PdV$_{2}$BaO$_{8}$ (P-3) by DFT-PBEsol (remark: without LO-TO splitting) → maximum zone-center phonon frequency (no LO-TO splitting) 930 cm⁻¹
SrMoO4 (R-3m) by DFT-PBEsol (remark: without LO-TO splitting) → maximum zone-center phonon frequency (no LO-TO splitting) 787 cm⁻¹ [experiment: SrMoO4 (I41/a): highest zone-centre phonon = 886 cm⁻¹ (powder, FT-Raman)]
IrNbGe (P-6m2) by DFT-PBEsol (remark: without LO-TO splitting) → maximum zone-center phonon frequency (no LO-TO splitting) 260 cm⁻¹
Ti2GaN (R-3m), at 20 GPa by DFT-HSE06 (remark: without LO-TO splitting) → maximum zone-center phonon frequency (no LO-TO splitting) 687 cm⁻¹